Computed values

PET-OMAD-S (machine-learned potential) predicts that tetragonal Au4Pd4Pt (space group #139) has a bulk modulus B_0 of 190 GPa.

rev-vdW-DF2 gives a sheet of Sc2CF2 (space group R-3m) (2 layers) a cleaving energy of 0.22 J m-2.

r²SCAN+rVV10 predicts that orthorhombic CuLaO3 (010) (space group #40) (t_film = 6.3 Å) has an ionization potential of 4.89 eV.

HISS gives the (001) surface of YPd2Ga (space group Pnma) (8.3 Å film) a calculated band gap of 0.00 eV.

PBEsol+D3 gives orthorhombic La2OS2 (010) (space group #36) (t_film = 15.3 Å) an ionization potential of 4.44 eV.

PBEsol gives a neutral Si vacancy defect (site 11 of 12) in monoclinic ordered Ge0.25Si0.75 (space group #6) (cell size N_atoms = 32) a calculated energy separation between the highest filled and lowest empty states of 0.000 eV.

HSE06 gives BeTlCl3 (space group C2/m) a calculated direct gap E_g,dir of 5.377 eV.

SCAN predicts that tetragonal Zr6HfN7 (space group #139) has a DOS near E_F (about ±0.4 eV) of 0.313 states/eV per atom.

PET-OMAD-S (machine-learned potential) gives Zn2PbSnTe4 (space group P2/m) a mean atomic volume of 27.0 Å^3/atom.

As measured, YBi (Fm-3m) has a band gap of 0 eV (metallic, no gap). HSE06 predicts that rock salt yttrium bismuthide has a calculated band gap of 0.00 eV.

MS-PBEl predicts that monoclinic RuSr3C4 (010) (space group #12) (t_film = 9.4 Å) has a work function of 3.27 eV.

r²SCAN50 predicts that cubic TlNaCs2F6 (space group #225) has a calculated widest gap in the density of states around E_F of 9.358 eV and a calculated energy separation between the highest filled and lowest empty states of 9.358 eV.

r²SCAN+D3(BJ) predicts that a neutral Br vacancy (site 2 of 2) in PtBr2I2 (space group P-1) (30-atom cell) has a total spin magnetic moment of the cell of 1 μB and a largest local spin magnetic moment μ_spin of 0.364 μB.

optB88-vdW predicts that orthorhombic Ti2N2S (010) (space group #36) (t_film = 5.9 Å) has an E_vac − E_CBM of 4.04 eV.

PBEsol gives monoclinic AuPtHf2 (010) (space group #11) (t_film = 8.7 Å) a surface formation energy of 2.03 J m-2.

HSE06 gives a neutral Te antisite on the S site in a sheet of Ga3In3STe5 (cell size N_atoms = 60) a calculated widest gap in the density of states around E_F of 1.914 eV and a calculated energy separation between the highest filled and lowest empty states of 1.914 eV.

r2SCAN predicts that cubic CeCs2I6 (space group #225) has a calculated band gap of 0.94 eV.

Stillinger-Weber (force field) predicts that CdHg3Zn6S10 (space group Pm) has a G_Hill of 29.77 GPa, a Young's modulus (Voigt–Reuss–Hill average) of 80.02 GPa, a maximum zone-centre vibrational frequency of the computational cell of 454.0 cm⁻¹, a ΔH_mix relative to Hg2Zn3S5 (R3m) and Cd2Zn3S5 (R3m) of 0.084 meV atom⁻¹, a ν_H of 0.344 and an aggregate compressional wave velocity V_P of 4.798 km s⁻¹.

LDA predicts that YHfSb (space group P4/nmm) has a lowest zone-centre optic mode frequency (negative when imaginary) of 88.17 cm⁻¹.

r²SCAN+SOC gives a neutral P vacancy defect in orthorhombic ordered InP0.5As0.5 (space group #29) (32-atom cell, chemical potentials of the pure elements) (remark: doubtful: it includes the strain energy of another functional's geometry) a ΔE_f of 1.95 eV.

optB88-vdW predicts that Pb substituting for Al in ZrNiCuAl (space group F-43m) (1 in 8) has a DOS near E_F (about ±0.4 eV) of 0.423 states/eV per atom.

sX-LDA predicts that a two-dimensional crystal of tetragonal NpOI (space group #129) (thickness 1 layer) has a largest local spin magnetic moment μ_spin of 3.990 μB.

PBEsol gives a Na substitutional on Pd (site 1 of 3) in tetragonal palladium sulfide (with 6.25% sodium) (remark: doubtful: the moment doesn't fit the electron count, so bands are partly filled on this k-mesh) a total spin magnetic moment of the cell of 0.873 μB and a largest local spin magnetic moment μ_spin of 0.094 μB.

PBEsol predicts that tetragonal NiPt3Co2 (space group #123) has a bulk modulus B_0 of 254 GPa.